Task: estimate the r²SCAN+rVV10 result for I₆KLi₂Y (R3).
Answer: cell volume per atom 36.8 A^3/atom

Q: What does HSE06 give for BFeMg₂O₅ ludwigite?
A: The cell volume per atom is 9.5 A^3/atom.

Q: What does r2SCAN give for MnNiRhSn (F-43m)?
A: The cell volume per atom is 14.7 A^3/atom.

Experimentally, F6Rb3Tl (I4/mmm) has a volume of 20.11 Å³/atom (diffraction).
Q: What does r2SCAN give for F₆Rb₃Tl (I4/mmm)?
A: The cell volume per atom is 22.6 A^3/atom.

Q: What does r2SCAN give for ZrTiNi2H6 (Amm2)?
A: The cell volume per atom is 7.3 A^3/atom.

When CH4O2N2 (P212121) is measured, the volume is 8.18 Å³/atom (100 K, diffraction).
Q: What does r²SCAN+D4 give for CH₄O₂N₂ (P2₁2₁2₁)?
A: The cell volume per atom is 8.0 A^3/atom.

As measured, TbTiGe (P4/nmm) has a volume of 21.07 Å³/atom (diffraction).
Task: estimate the r2SCAN result for TbTiGe (I4/mmm).
Answer: cell volume per atom 21.2 A^3/atom

Task: estimate the r2SCAN result for SeTeZn₂ (P-4m2).
Answer: cell volume per atom 25.6 A^3/atom

Experiment gives CaCoO6Si2 (C2/c) a volume of 11.09 Å³/atom (diffraction).
Task: estimate the r²SCAN+U result for CaCoO₆Si₂ (C2/c).
Answer: cell volume per atom 11.1 A^3/atom

Task: estimate the r2SCAN result for Al₂CaN₆Si₂Sr (P1).
Answer: cell volume per atom 12.0 A^3/atom

Q: What does r²SCAN+U give for Mg₂O₃V (Immm)?
A: The cell volume per atom is 9.6 A^3/atom.

Q: What does r2SCAN give for C₆Ta₅Ti (C2/m)?
A: The cell volume per atom is 11.0 A^3/atom.

Q: What does r2SCAN give for spinel cadmium manganite?
A: The cell volume per atom is 11.9 A^3/atom.

Q: What does r²SCAN+U give for Fe29InO40 (I-4)?
A: The cell volume per atom is 10.9 A^3/atom.

As measured, Nb3NiS6 (P6322) has a volume of 17.12 Å³/atom (diffraction).
Q: What does r²SCAN+rVV10 give for Nb₃NiS₆ (P6₃22)?
A: The cell volume per atom is 17.2 A^3/atom.

Experimentally, GaK2NaP2 (Ibam) has a volume of 25.56 Å³/atom (diffraction).
Q: What does r2SCAN give for GaK₂NaP₂ (Ibam)?
A: The cell volume per atom is 25.4 A^3/atom.

Task: estimate the r2SCAN result for CuSbSe (Pbcn).
Answer: cell volume per atom 24.8 A^3/atom

When F6VZr (Fm-3m) is measured, the volume is 16.74 Å³/atom (diffraction).
Q: What does r²SCAN+U give for F₆VZr (Fm-3m)?
A: The cell volume per atom is 17.0 A^3/atom.

As measured, Mg3Pd (P63cm) has a volume of 19.39 Å³/atom (293 K, diffraction).
Task: estimate the r2SCAN result for Mg₃Pd (P6₃/mmc).
Answer: cell volume per atom 19.4 A^3/atom

Task: estimate the r2SCAN result for Co₂O₅Zn (C2/m) (treated as non-magnetic).
Answer: cell volume per atom 10.0 A^3/atom

Q: What does r2SCAN give for Sr6Ni (Cmcm)?
A: The cell volume per atom is 48.0 A^3/atom.

Task: estimate the r2SCAN result for Co₂YZn₁₀ (Fmmm).
Answer: cell volume per atom 14.5 A^3/atom

Task: estimate the r²SCAN+rVV10 result for Bi₅O₉Sc (Cm).
Answer: cell volume per atom 15.9 A^3/atom

Q: What does r2SCAN give for O₆SbSr₂Tl (R-3)?
A: The cell volume per atom is 14.0 A^3/atom.

Task: estimate the r²SCAN+rVV10 result for S₇Se (C2/c).
Answer: cell volume per atom 25.8 A^3/atom

In the lab, SnSr2 (Pnma) shows a volume of 37.95 Å³/atom (diffraction).
Q: What does r2SCAN give for SnSr₂ (Pnma)?
A: The cell volume per atom is 38.3 A^3/atom.

In experiments on Na2Mo3Te3O16 (C2), the volume is 14.07 Å³/atom (293 K, diffraction).
Q: What does r2SCAN give for Na2Mo3Te3O16 (C2)?
A: The cell volume per atom is 14.1 A^3/atom.

Task: estimate the r2SCAN result for Mg₃O₆V (R-3).
Answer: cell volume per atom 10.4 A^3/atom

Q: What does r2SCAN give for Cu₆La₂P₅ (I4/mmm)?
A: The cell volume per atom is 16.2 A^3/atom.

Task: estimate the r²SCANh result for CsTe₄ (P2₁/c).
Answer: cell volume per atom 42.5 A^3/atom

Task: estimate the r2SCAN result for LiSi2N3 (Cmc21).
Answer: cell volume per atom 9.7 A^3/atom

Task: estimate the r2SCAN result for La2IrO6 (P21/c).
Answer: cell volume per atom 14.7 A^3/atom